Simulation summary

At the r2SCAN level, B19 PtMo shows a unit-cell parameter b of 2.730 Å. Measurements on it find a = 4.475, b = 2.729, c = 4.914 Å (on the paper's own axes). According to HSE06, AlOCl (Pmmn) has a unit-cell parameter b of 3.624 Å and a c of 8.906 Å. Experiment gives AlOCl (Pmmn) a = 3.61, b = 3.62, c = 7.67 Å (diffraction, on the paper's own axes). At the PBE level, NaScSe2O6 (Pnma, #62) shows a unit-cell parameter b of 5.561 Å and a c of 8.327 Å. In the lab, it shows a = 12.807, b = 5.465, c = 8.141 Å (298 K, diffraction, on the paper's own axes). According to PBEsol, monoclinic chromium(III) chloride has a unit-cell parameter b of 10.277 Å, a c of 6.429 Å and a unit-cell angle β of 106.83 degrees. As measured, it has a = 5.959, b = 10.321, c = 6.114 Å (monoclinic layered, 298 K, single crystal diffraction, on the paper's own axes).